Computed values

tetragonal platinum monosulfide, -1.5% [100] uniaxial strain, lateral dimensions fixed by DFT-LDA => calculated direct band gap 0.372 eV [expt.: unstrained PtS (P42/mmc): band gap = 1.4 eV (powder, diffuse reflectance)]
beta-silicon nitride, +1% isotropic strain within the (0001) plane by HSE06 hybrid DFT => calculated direct band gap 6.088 eV [expt.: unstrained Si3N4 (c (cubic), Fd-3m): band gap = 4.8 eV]
PbGe2SeTe2 [P3m1] by HSE06 hybrid DFT => calculated direct band gap 1.055 eV, harmonic mean of the directional hole effective masses 0.216 m₀
CaPdF6 [Fm-3m] by vdW-DF-cx => calculated direct band gap 1.850 eV
GeSn2Se6 [C2/m] by DFT-LDA => calculated direct band gap 0.217 eV
Ag2TlPO4 [I-42m] by HSE06 hybrid DFT => calculated direct band gap 3.378 eV
Mg2Cd3Te5 [R3m] by HSE06 hybrid DFT => calculated direct band gap 2.012 eV [expt.: Cd0.6Mg0.4Te (alloy, F-43m): band gap = 2.35 eV (film, 5 K)]
GaPbIO6 [P312], (0001) biaxial strain, ε_∥ = +1%, ε_⊥ = 0 by evGW0@r2SCAN => calculated direct band gap 4.582 eV
BaCuO4 [P-1] by HSE06 hybrid DFT => calculated direct band gap 2.377 eV
BaTiNb2O8 [P-3m1], +1.5% uniaxial strain along [11-20] by DD-r2SCANH => calculated direct band gap 5.674 eV
RbTl2NbSe4 [I-42m], pressure: 2 GPa by r2SCAN+rVV10 => calculated direct band gap 1.871 eV
double perovskite strontium aluminum tantalate by DD-RSH-CAM => calculated direct band gap 6.400 eV
α-germanium monotelluride, -0.8% isotropic strain within the (10-10) plane by HSE06 hybrid DFT => calculated direct band gap 1.022 eV
Ca3BAsO3 [P63/mmc] by BLYP => calculated direct band gap 2.235 eV
BaScO2F [P4/mmm] by DFT-LDA => calculated direct band gap 3.335 eV
Li4OBr2 [I4/mmm], uniaxial strain ∥ [110]: +1.5% by HSE06 hybrid DFT => calculated direct band gap 6.163 eV, strain energy E_s 0.646 meV/atom, uniaxial normal stress (compression negative) 0.909 GPa
GaAl6BN8 [P-4m2], -1% biaxial strain in the (001) plane by M06-HF => calculated direct band gap 10.02 eV
BaBi2O4 [C2/m] by HSE06 hybrid DFT => calculated direct band gap 2.716 eV
KNa3Se2 [P-4m2] by HSE06 hybrid DFT => calculated direct band gap 2.952 eV
MgZnO2 [R3m], +3.6% isotropic strain within the (10-10) plane by GLLB-SC => calculated direct band gap 3.590 eV [expt.: MgZnO2 (alloy, P63mc): band gap = 4.5 eV (film)]
CdZn3Te4 [R3m] by r2SCAN meta-GGA => calculated direct band gap 1.396 eV
K3RbGe2As4 [Cm], +2% [100] uniaxial strain, lateral dimensions fixed by DFT (PBEsol) => calculated direct band gap 0.978 eV
Sr3Bi2Se4Te2 [R-3m] by HSE06+D3(BJ) => calculated direct band gap 1.073 eV, harmonic mean of the directional hole effective masses 0.541 m₀, G_VRH 28.65 GPa, Young's modulus E in the Hill approximation 71.10 GPa, elastic stiffness c11 87.97 GPa, elastic stiffness c12 22.53 GPa
Rb2KTeH [P4/mmm], +3% uniaxial strain along [100] by HSE06 hybrid DFT => calculated direct band gap 3.317 eV
CsRbTeF6 [P3] by HSE06 hybrid DFT => calculated direct band gap 6.236 eV
Mg2Zn3Se4Te [Imm2], pressure: 2 GPa by r2SCAN+D4 => calculated direct band gap 2.004 eV
B3N2P [C222], at 6 GPa by LC-ωPBE => calculated direct band gap 7.474 eV
chalcopyrite silver gallium telluride, (110) biaxial strain, ε_∥ = +3%, ε_⊥ = 0 by HSE06 hybrid DFT => calculated direct band gap 1.020 eV, strain energy E_s 16.56 meV/atom, mean in-plane stress (negative in compression) 2.666 GPa [expt.: unstrained AgGaTe2 (chalcopyrite, I-42d): band gap = 1.35 eV]
SrZrO3 [C2/m] by rev-vdW-DF2 => calculated direct band gap 3.721 eV
InGa4N5 [I-4m2] by GW (G0W0@r2SCAN) => calculated direct band gap 2.097 eV [expt.: InGa4N5 (alloy, P63mc): band gap = 2.66 eV (film, 45 nm, band-edge photoluminescence peak)]
YSeI [Pmmn] by HSE06+D3 => calculated direct band gap 3.179 eV
ZrHf2SSe5 [P3m1], -1.5% [11-20] uniaxial strain, lateral dimensions fixed by r2SCAN0 => calculated direct band gap 2.428 eV